First-principles data

Measurements on unstrained SiO2 (P6222) find a volume of 13.23 Å³/atom (diffraction). According to PET-OMat-S (machine-learned potential), SiO2 (P6422) (+2.4% uniaxial strain along [1-100]) has a cell volume per atom of 14 Å³ per atom.
At the WC level, LiScCoH5 (#129) (under biaxial strain of +3% in the (001) plane) (remark: doubtful: the gap is so narrow that the bands may be crossed or inverted) shows a calculated minimum direct band gap of 0.075 eV.
According to r2SCAN, YLuSi2O7 (C2/m) (-0.5% biaxial strain in the (100) plane) has a lattice parameter along the a axis of 10.51 angstrom, a b lattice parameter of 8.867 angstrom, a lattice parameter c of 6.796 angstrom, a ρ of 5.111 g/cm³, an average nearest-neighbor distance of 1.735 angstrom and a shortest Y nearest-neighbour distance of 2.235 angstrom.
At the HSE06 level, Ba2TiMoO6 (Fm-3m) shows a calculated band gap of 0.0 eV.
At the PBEsol level, Cu3V2Sb4 (#194) shows an average DOS within approximately ±0.4 eV of the Fermi level of 0.453 states/eV per atom.
According to PBEsol, a free-standing 2D crystal of TiSnS4 has an average nearest-neighbor distance of 2.457 angstrom, a thickness t measured between outermost atomic centres of 2.900 angstrom, a lattice parameter along the a axis of 3.493 angstrom, a b lattice parameter of 6.209 angstrom and an average distance from the Ti site to its 6 nearest neighbors of 2.441 angstrom.
According to PBEsol, InGa2Al3P6 (#8) (-1.6% strain applied along the [001] axis) has an orientationally averaged effective hole mass (harmonic average) of 0.278 m₀, an elastic strain energy of 1.388 meV atom⁻¹ and a uniaxial stress (+ tensile, − compressive) of -1.260 GPa.
According to PBEsol, Ti4Ni4GeSi3 (Pm) has an average DOS within approximately ±0.4 eV of the Fermi level of 0.536 states/eV per atom.
According to PBE, MoWO6 (#99) (-2.4% strain applied along the [110] axis) (remark: doubtful: the cells may differ in a second way, such as a distortion that only some of them made, so their differences needn't come from the stated change) has an average nearest-neighbor distance of 1.804 angstrom and a maximum first-shell bond length around oxygen of 1.925 angstrom.
According to optB88-vdW, TaMnPb2Si2 (#12) (remark: doubtful: it includes the strain energy of another functional's geometry) has a formation energy per atom of 0.4 eV atom⁻¹.
According to LDA, SrPbTi2O6 (#123) (under biaxial strain of +2% in the (001) plane) has a cell volume per atom of 12 Å³ per atom.
According to rVV10, B4N3P (#12) has a calculated band gap of 0.0 eV.